Simulation summary

Formula; Space group; Case; Functional; Volume [Å³/atom]; experiment
NiAs-type vanadium monosulfide; -; no spin; r²SCAN; 13.2; VS (P63/mmc): volume 14.21 Å³/atom (diffraction)
Ti3PbBi2; P-6m2, hexagonal; -; r²SCAN; 23.5; -
Hf3Se; I-4; -; r²SCAN; 20.0; -
SmTl3; Pm-3m, cubic; -; r²SCAN; 27.0; volume 26.16 Å³/atom (diffraction)
Rb2Be2O3; Cmce, orthorhombic; -; r2SCAN+rVV10; 15.0; -
K2CoO3; P-1, triclinic; -; r2SCAN+U; 17.0; -
HfFe3Co8Al4; Pm-3m, cubic; -; r²SCAN; 11.9; -
strontium cobaltite (SrCoO3); P4_2/mnm, tetragonal; -; r2SCAN+U; 11.4; SrCoO3 (Pm-3m): volume 11.23 Å³/atom (diffraction)